Calculated properties

Within GW (G0W0 from PBEsol), rock-salt MgTe is found to have a calculated smallest direct gap of 3.197 eV. In the lab, MgTe (F-43m) shows a band gap of 3.6 eV.

Within DFT-HSE06, ordered Sr0.5Ca0.5SnO3 (#225) is found to have a calculated smallest direct gap of 3.345 eV.

Al4P3As (P-4m2) (+2.25% biaxial strain in the (001) plane) was studied in HSE06@PBE, where its calculated smallest direct gap equals 2.026 eV.

Within PW91, In3GaAl2Sb6 (P-4m2) (+2% biaxial strain in the (001) plane) (remark: doubtful: the gap is so narrow that the bands may be crossed or inverted) is found to have a calculated smallest direct gap of 0.141 eV.

Within rev-vdW-DF2, H2SeO3 (#1) (at 2 GPa) is found to have a calculated smallest direct gap of 4.384 eV.

Within HSE03, NaSbO3 (#127) is found to have a calculated smallest direct gap of 2.884 eV. In the lab, NaSbO3 (ilmenite, R-3) shows a band gap of 3.6 eV.

Sc2InGaO6 (P-3m1) (-1.5% uniaxial strain along [0001]) was studied in r2SCANh, where its calculated smallest direct gap equals 3.325 eV.

CdI2-type HfS2 was studied in HSE03, where its calculated smallest direct gap equals 2.466 eV.

CdIn2Se4 (cadmium indium selenide) (#121) (+1.2% biaxial strain in the (001) plane) was studied in HSE06@PBE, where its calculated smallest direct gap equals 1.468 eV. In experiments on unstrained CdIn2Se4 (β), the smallest direct gap is 1.49 eV (300 K, absorption).

NaLaSn2O6 (sodium lanthanum tin oxide) (#225) was studied in HSE06@PBE, where its calculated smallest direct gap equals 3.036 eV.

Within HSE06@PBE, In4SnSiO10 (Amm2) is found to have a calculated smallest direct gap of 3.106 eV.

Ba2ZnMoO6 (barium zinc molybdenum oxide) (#225) (-2.25% biaxial strain in the (001) plane) was studied in HSE06@PBE, where its calculated smallest direct gap equals 4.204 eV.